Calculations on ilmenite-type NaNbO3 (R-3) (under biaxial strain of -1% in the (0001) plane) with PBE0 yield a calculated min. direct gap of 6.490 eV. In the lab, unstrained NaNbO3 (Pbcm) shows a smallest direct gap of 4.45 eV (295 K, spectroscopic ellipsometry).

Calculations on ScMgLa2 (Pmm2) with PET-OMat-S (machine-learned potential) yield a heat of formation of 0.05 eV/atom.